{"formula": "Eu4PdCuZn2", "sg": "P-6m2", "xc": "r2SCAN+D3(BJ)", "C33 [GPa]": 29.64, "C44 [GPa]": 12.89, "maximum spin magnetic moment on a single atom [μB]": 7.045, "Hill-averaged Poisson ratio": 0.328, "longitudinal wave speed c_L in a polycrystal [km/s]": 2.555, "polycrystalline transverse sound velocity [km/s]": 1.292}
{"formula": "BaHfP₂", "sg": "R-3m", "xc": "r²SCAN", "bulk elastic modulus [GPa]": 77}
{"formula": "Sr2TaNO3", "sg": "Immm", "case": "+1.5% biaxial strain in the (001) plane", "xc": "PET-OMat-S (machine-learned potential)", "energy difference ΔE with respect to the unstrained lattice [meV per atom]": 5.884, "⟨σ_∥⟩ (tension positive) [GPa]": 4.016}
{"formula": "Mo4Ru6CoNi", "sg": "Cm", "case": "-0.75% uniaxial strain along [001]", "xc": "r²SCAN", "electronic density of states near the Fermi level (within about 0.4 eV) [states/eV per atom]": 0.986, "energy difference ΔE with respect to the unstrained lattice [meV per atom]": 0.761, "uniaxial stress σ (positive in tension) [GPa]": -2.289}
{"formula": "Pt₄Si₅", "sg": "I4/mmm", "xc": "MACE-MPA-0 (machine-learned potential)", "remark": "doubtful: it relaxed to a cell whose proportions differ from the given one's by over 8%", "lowest zone-center optical phonon frequency (negative if imaginary) [cm⁻¹]": -189.1}
{"formula": "MgScS2", "sg": "R-3m", "xc": "DFT-LDA", "mean atomic volume [A^3/atom]": 17}
{"formula": "La₂Rh₄PdBi₃", "sg": "P-4m2", "xc": "N12", "mean atomic volume [A^3/atom]": 22}
{"formula": "MgZnSiAl2", "sg": "I4mm", "case": "+1% uniaxial strain along [110]", "xc": "LDA (VWN)", "electronic density of states near the Fermi level (within about 0.2 eV) [states/eV per atom]": 0.320}
{"formula": "Rh₂Al₂Si", "sg": "P-3m1", "case": "constrained to the Co₂Al₂Si lattice", "xc": "DFT-LDA", "electronic density of states near the Fermi level (within about 0.2 eV) [states/eV per atom]": 0.338}
{"formula": "NbW2AlC2", "sg": "P63/mmc", "xc": "DFT-LDA", "remark": "doubtful: it includes the strain energy of another functional's geometry", "formation energy [eV/atom]": -0.2}
{"formula": "TaNbInC", "sg": "P-3m1", "xc": "DFT-LDA", "calculated E_g [eV]": 0.0}
{"formula": "C₈H₆S₂", "sg": "P2₁/c", "case": "shear strain of +2.4% between the [001] and [010] directions", "xc": "rVV10", "remark": "without LO-TO splitting", "highest Γ-point phonon frequency [cm⁻¹]": 3166}
{"formula": "Mg2Ta3O8", "sg": "C2/m", "case": "on the lattice of Mg2V3O8", "xc": "GGA-PBEsol", "remark": "doubtful: a missing or small moment may come from starting with too little spin, or none", "calculated E_g [eV]": 0.0}
{"formula": "La₄IrRh₃Au₂", "sg": "Cm", "case": "+1.5% uniaxial deformation along [100]", "xc": "r²SCAN", "electronic density of states near the Fermi level (within about 0.2 eV) [states/eV per atom]": 0.653, "energy difference ΔE with respect to the unstrained lattice [meV per atom]": 1.053, "uniaxial stress σ (positive in tension) [GPa]": 0.933}
{"formula": "In₃GaP₂Sb₂", "sg": "Pm", "xc": "MACE-MPA-0 (machine-learned potential)", "θ_D from elastic constants [K]": 212.1}
{"formula": "wolframite InTaO₄", "sg": "P2/c", "case": "-2% uniaxial deformation along [100]", "xc": "GGA-PBEsol", "remark": "without LO-TO splitting", "highest Γ-point phonon frequency [cm⁻¹]": 810, "lab value": "unstrained InTaO4 (P2/c): highest zone-centre phonon 829 cm⁻¹ (powder, Raman scattering)"}
{"formula": "Ta₃MoN₂", "sg": "P3m1", "case": "-3% (0001) biaxial strain", "xc": "r2SCAN+SOC", "mean atomic volume [A^3/atom]": 13}
{"formula": "HgCl₂", "sg": "Pnma", "xc": "GW (G0W0@PBEsol)", "calculated minimum direct energy gap [eV]": 5.106, "lab value": "optical gap 4.45 eV (300 K, optical absorption edge)"}
{"formula": "Pt5Ag3", "sg": "R-3m", "xc": "r²SCAN", "remark": "doubtful", "electronic density of states near the Fermi level (within about 0.2 eV) [states/eV per atom]": 0.626}
{"formula": "In₃GaAl₂Sb₆", "sg": "C222", "xc": "LAK", "remark": "doubtful: it includes the strain energy of another functional's geometry", "formation energy [eV/atom]": -0.3}
{"formula": "HfVSe₃Te", "sg": "Pm", "case": "without spin polarization", "xc": "DFT-LDA", "remark": "doubtful: it includes the strain energy of another functional's geometry", "relative energy vs. FM start [meV per V atom]": -16.90}
{"formula": "LaAlS₃", "sg": "R-3c", "case": "-3% uniaxial deformation along [1-100]", "xc": "PET-MAD-S 1.6 (machine-learned potential)", "energy difference ΔE with respect to the unstrained lattice [meV per atom]": 5.519, "uniaxial stress σ (positive in tension) [GPa]": -2.977}
{"formula": "AgAlGeO₄", "sg": "I-4", "xc": "r²SCAN", "mean atomic volume [A^3/atom]": 14}
{"formula": "Sc2AgLi", "sg": "Cmcm", "case": "on the lattice of Sc2AgZn", "xc": "WC", "electronic density of states near the Fermi level (within about 0.2 eV) [states/eV per atom]": 1.052}